{"compound": "ordered Ga0.8Al0.2P0.2As0.8", "space_group": "R3m, rhombohedral", "method": "GGA-PBE", "cell volume per atom [Å3/atom]": 23.4}
{"compound": "KHgSb (potassium mercury antimonide)", "space_group": "P6_3/mmc, hexagonal", "method": "PBE+D3(BJ)", "remark": "doubtful: it relaxed to a cell whose proportions differ from the given one's by over 8%", "cell volume per atom [Å3/atom]": 31.4}
{"compound": "rock-salt vanadium(IV) carbide", "space_group": "Fm-3m, cubic", "method": "AM05", "cell volume per atom [Å3/atom]": 8.7, "lab value": "volume = 9.14 Å³/atom (diffraction)"}
{"compound": "Cl3 Ni3 P3 Te1", "space_group": "R3, rhombohedral", "system": "uniaxial strain ∥ [0001]: -0.8%", "method": "PBE+D3(BJ)", "cell volume per atom [Å3/atom]": 19.6}
{"compound": "ordered W0.75Mo0.25Se1.5Te0.5", "space_group": "P3m1, trigonal", "system": "-0.75% biaxial strain parallel to (0001)", "method": "LDA", "cell volume per atom [Å3/atom]": 20.4}
{"compound": "BiSb3Se4Te2", "space_group": "Pm", "system": "+2.4% biaxial strain in the (001) plane", "method": "PBE+D3(BJ)", "cell volume per atom [Å3/atom]": 29.0}
{"compound": "TiMoCoAl intermetallic", "space_group": "Pmmm, orthorhombic", "system": "-3% biaxial strain parallel to (010)", "method": "WC", "cell volume per atom [Å3/atom]": 13.2}
{"compound": "CdSnO3 (cadmium metastannate)", "space_group": "C2/m, monoclinic", "system": "-0.8% biaxial strain parallel to (100)", "method": "MACE-MPA-0 (machine-learned potential)", "cell volume per atom [Å3/atom]": 14.0}
{"compound": "CoFe3 intermetallic", "space_group": "P4/mmm, tetragonal", "system": "+0.75% biaxial strain parallel to (001)", "method": "MACE-MPA-0 (machine-learned potential)", "cell volume per atom [Å3/atom]": 11.8}
{"compound": "BiI (bismuth(I) iodide)", "space_group": "Pm-3m, cubic", "method": "LDA", "cell volume per atom [Å3/atom]": 30.4, "lab value": "BiI (C2/m): volume = 39.78 Å³/atom (diffraction)"}
{"compound": "Cr3Mn3Ni16Si7 (chromium manganese nickel silicide)", "space_group": "P1, triclinic", "method": "GGA-PBE", "cell volume per atom [Å3/atom]": 11.7}
{"compound": "Ge2SiN4", "space_group": "Cc", "system": "-1% uniaxial strain along [010]", "method": "PET-MAD-S 1.6+D3(BJ) (machine-learned potential)", "cell volume per atom [Å3/atom]": 10.5}
{"compound": "alpha-cristobalite-like carbon dioxide", "method": "CHGNet 0.3.0 (machine-learned potential)", "cell volume per atom [Å3/atom]": 7.8, "lab value": "CO2 (Pa-3): volume = 14.82 Å³/atom (150 K, diffraction)"}
{"compound": "In3NP2", "space_group": "Pm", "system": "-1.6% biaxial strain in the (001) plane", "method": "r²SCAN", "cell volume per atom [Å3/atom]": 21.4}
{"compound": "As2O3 (arsenious oxide)", "space_group": "P-3m1, trigonal", "method": "GGA-PBEsol", "cell volume per atom [Å3/atom]": 11.4, "lab value": "As2O3 (P21/c): volume = 16.25 Å³/atom (100 K, diffraction)"}
{"compound": "L10 iron platinum", "space_group": "P4/mmm, tetragonal", "system": "+1.6% biaxial strain parallel to (001)", "method": "MEAM (force field)", "cell volume per atom [Å3/atom]": 13.4, "lab value": "unstrained FePt (P4/mmm): volume = 13.70 Å³/atom (diffraction)"}
{"compound": "hexagonal yttrium monoaluminate", "method": "GGA-PBEsol", "cell volume per atom [Å3/atom]": 11.8, "lab value": "volume = 12.34 Å³/atom (diffraction)"}
{"compound": "MnNiCo6 intermetallic", "space_group": "P4/mmm, tetragonal", "method": "LDA", "remark": "doubtful", "cell volume per atom [Å3/atom]": 9.9}
{"compound": "HfSe2", "space_group": "P21/c", "method": "GGA-PBE", "cell volume per atom [Å3/atom]": 23.6}
{"compound": "BiTlSe2 (bismuth thallium selenide)", "space_group": "R-3m, rhombohedral", "method": "GGA-PBEsol", "cell volume per atom [Å3/atom]": 28.8}
{"compound": "ordered ZnS0.375Se0.375Te0.25", "space_group": "P3m1, trigonal", "method": "LDA", "cell volume per atom [Å3/atom]": 21.7}
{"compound": "RhNiAl2 intermetallic", "space_group": "P4/mmm, tetragonal", "system": "P = 6 GPa", "method": "r²SCAN", "cell volume per atom [Å3/atom]": 12.2}
{"compound": "In2GaSb3", "space_group": "P3m1", "method": "GGA-PBEsol", "cell volume per atom [Å3/atom]": 32.6}
{"compound": "C1 Ge1 Sn1 V1", "space_group": "Pmm2, orthorhombic", "method": "PET-MAD-S 1.6 (machine-learned potential)", "cell volume per atom [Å3/atom]": 18.4}
{"compound": "Rb2Y2S3O", "space_group": "Pm", "method": "MS2", "cell volume per atom [Å3/atom]": 25.2}
{"compound": "ordered In0.4Ga0.2Al0.4P", "space_group": "Cm, monoclinic", "method": "WC", "cell volume per atom [Å3/atom]": 22.6}
{"compound": "Li4NbO4", "space_group": "I4/m", "system": "at 12 GPa", "method": "GGA-PBEsol", "cell volume per atom [Å3/atom]": 9.4}
{"compound": "ordered GaAs0.75Sb0.25", "space_group": "Cm, monoclinic", "system": "+1.5% biaxial strain parallel to (001)", "method": "PET-OMat-S (machine-learned potential)", "cell volume per atom [Å3/atom]": 25.8}
{"compound": "ZnTe (zinc telluride)", "space_group": "P3m1, trigonal", "method": "Stillinger-Weber (force field)", "cell volume per atom [Å3/atom]": 28.4, "lab value": "ZnTe (F-43m): volume = 28.22 Å³/atom (diffraction)"}
{"compound": "ordered Mg0.6Zn0.4O", "space_group": "I4/mmm, tetragonal", "method": "GGA-PBEsol", "cell volume per atom [Å3/atom]": 9.5}
{"compound": "BaLaAlO4", "space_group": "I4mm", "method": "r²SCAN+rVV10", "cell volume per atom [Å3/atom]": 13.4}
{"compound": "HfWN2 (hafnium tungsten nitride)", "space_group": "P-6m2, hexagonal", "system": "uniaxial strain ∥ [0001]: +1.2%", "method": "GGA-PBEsol", "cell volume per atom [Å3/atom]": 10.9}